DFT results

Compound; Space group; Case; Functional; Volume per atom [Å3/atom]; lab value
orthorhombic CaIrO₃; Cmcm; +1.6% biaxial strain in the (001) plane; GGA-PBEsol; 11; unstrained CaIrO3 (Cmcm): volume = 11.31 Å³/atom (205 K, diffraction)
Y2HfGeO7; Cm; +1.6% uniaxial strain along [010]; SevenNet-0 (machine-learned potential); 16; -
orthorhombic ZrSiO₄; Cmmm; -; PET-MAD-S 1.6 (machine-learned potential); 10; ZrSiO4 (I41/amd): volume = 10.94 Å³/atom (diffraction)
cubic SrTiO3; Pm-3m; -; WC; 12; volume = 11.91 Å³/atom (diffraction)